{"compound": "AlAsGaSb", "space_group": "R3m", "system": "biaxially strained by -2% in the (10-10) plane", "method": "HSE06@PBE", "calculated band-gap energy [eV]": 1.0}
{"compound": "Al5CuNiPt2", "space_group": "P3m1", "system": "+0.75% strain applied along the [0001] axis", "method": "GGA-PBEsol", "lattice constant a [Å]": 4.034, "lattice constant c [Å]": 10.33, "density [g cm⁻³]": 7.384, "average nearest-neighbour interatomic distance [Å]": 2.464, "minimum first-shell distance around Ni [Å]": 2.391, "longest Ni–neighbour distance in the first coordination sphere [Å]": 2.961}
{"compound": "Tm3NiSi3", "space_group": "C2/m", "method": "GGA-PBE", "lattice constant a [Å]": 10.21, "b lattice parameter [Å]": 4.144, "lattice constant c [Å]": 13.36, "cell angle beta (conventional cell) [°]": 110.5}
{"compound": "Ba3ZrTi2O9", "space_group": "P4/mmm", "system": "+1.5% shear strain between [100] and [001]", "method": "GGA-PBEsol", "energy difference ΔE with respect to the unstrained lattice [meV per atom]": 1.041, "shearing stress [GPa]": 1.605}
{"compound": "Sr2GaSbO6", "space_group": "P4/mmm", "system": "on the lattice of Ba2GaSbO6", "method": "MACE-MPA-0 (machine-learned potential)", "bulk modulus K [GPa]": 93}
{"compound": "FeMn3Si4", "space_group": "R3", "method": "LDA", "magnetic moment per atom [μB/atom]": 0.2}
{"compound": "CaO6Sn2Zn", "space_group": "R3", "method": "GGA-PBE", "formation energy from the elements [eV per atom]": -1.9}
{"compound": "spinel copper cobalt sulfide", "system": "biaxially strained by +1.6% in the (001) plane", "method": "GGA-PBEsol", "calculated band-gap energy [eV]": 0.0, "experiment": "unstrained CuCo2S4 (Fd-3m): band gap = 0 eV (a metal, no gap)"}
{"compound": "C4MoTi2Zr", "space_group": "C2/m", "system": "biaxially strained by -0.5% in the (001) plane", "method": "rSCAN", "calculated band-gap energy [eV]": 0.0}
{"compound": "GePb2Sn", "space_group": "Pmm2", "method": "PET-MAD-S 1.6 (machine-learned potential)", "formation energy from the elements [eV per atom]": 0.2}
{"compound": "3C-carborundum", "space_group": "F-43m", "method": "GFN1-xTB (tight binding)", "G_Hill [GPa]": 137.3, "Young's modulus (Voigt–Reuss–Hill average) [GPa]": 336.7, "c11 [GPa]": 330.1, "c12 [GPa]": 141.9, "c44 [GPa]": 176.9, "Hill-averaged Poisson ratio": 0.226, "experiment": "shear modulus = 168.3 GPa (β, cubic), Young's modulus = 430 GPa (β, cubic), C11 = 390 GPa (cubic), C12 = 132 GPa (give or take 10), C44 = 251 GPa (3C, Brillouin spectroscopy), Poisson's ratio = 0.21 (β, ceramic)"}
{"compound": "NbO4Ti", "space_group": "Pca2_1", "system": "biaxially strained by -1.2% in the (100) plane", "method": "GGA-PBE", "longest Ti–neighbour distance in the first coordination sphere [Å]": 2.173, "lattice strain Δd/d0 of the (100) planes [%]": 1.368}
{"compound": "Ge3SeTe2", "space_group": "C2/m", "system": "at 2 GPa", "method": "HSE03", "calculated direct gap Eg,dir [eV]": 0.299}
{"compound": "Br2Cl2MnZn", "space_group": "C2/m", "system": "in the unit cell of MnNiCl2Br2", "method": "LDA", "largest atomic spin magnetic moment [μ_B]": 4.364}
{"compound": "L21 MgNi2Sn", "method": "LDA", "DOS within ~0.2 eV of EF [states/eV per atom]": 0.483, "average vF [10⁵ m/s]": 6.632, "G_Hill [GPa]": 59.19, "Young's modulus (Voigt–Reuss–Hill average) [GPa]": 156.4, "c11 [GPa]": 182.5, "c12 [GPa]": 126.9}
{"compound": "TaSnS4", "system": "sheet", "method": "GGA-PBEsol", "electron work function [eV]": 5.6}
{"compound": "InNiPd2", "space_group": "F-43m", "system": "under 2 GPa pressure", "method": "GGA-PBE", "V/N [A^3/atom]": 15}
{"compound": "TaNbO5", "space_group": "P2/m", "method": "SevenNet-l3i5 (machine-learned potential)", "formation energy from the elements [eV per atom]": -2.7}
{"compound": "GeN4Si2", "space_group": "Pm", "system": "-1% strain applied along the [001] axis", "method": "GFN1-xTB (tight binding)", "remark": "doubtful", "effective mass of electrons [mₑ]": 1.30}
{"compound": "hafnium dioxide", "space_group": "P-3m1", "method": "GW (G₀W₀@PBE)", "calculated direct gap Eg,dir [eV]": 6.772, "experiment": "HfO2 (monoclinic, P21/c): smallest direct gap = 5.61 eV (powder, 300 K, diffuse reflectance)"}
{"compound": "S3Se5Sn3Ti", "space_group": "P3m1", "system": "biaxially strained by +0.5% in the (0001) plane", "method": "vdW-DF-cx", "remark": "doubtful: the gap is so narrow that the bands may be inverted", "harmonic average of the effective mass of holes over crystal directions [mₑ]": 0.727}
{"compound": "MgO3Zn2", "space_group": "Imm2", "method": "HSE06@PBE", "calculated band-gap energy [eV]": 3.3, "experiment": "MgO3Zn2 (alloy, P63mc): band gap = 3.99 eV (film, optical transmission)"}
{"compound": "tungsten(IV) oxide", "system": "two-dimensional structure", "method": "LDA", "in-plane ⟨Y2D⟩ [N/m]": 253.3}
{"compound": "MnGa2Se4", "space_group": "I-42m", "system": "-1.6% biaxial strain in the (001) plane", "method": "GGA-PBE", "largest atomic spin magnetic moment [μ_B]": 4.069, "energy difference ΔE with respect to the unstrained lattice [meV per atom]": 3.257, "average in-plane stress (tensile positive) [GPa]": -1.189, "experiment": "unstrained MnGa2Se4 (I-4): ordered moment = 4.8 μB (for Mn, neutron powder diffraction at 4.2 and 3 K)"}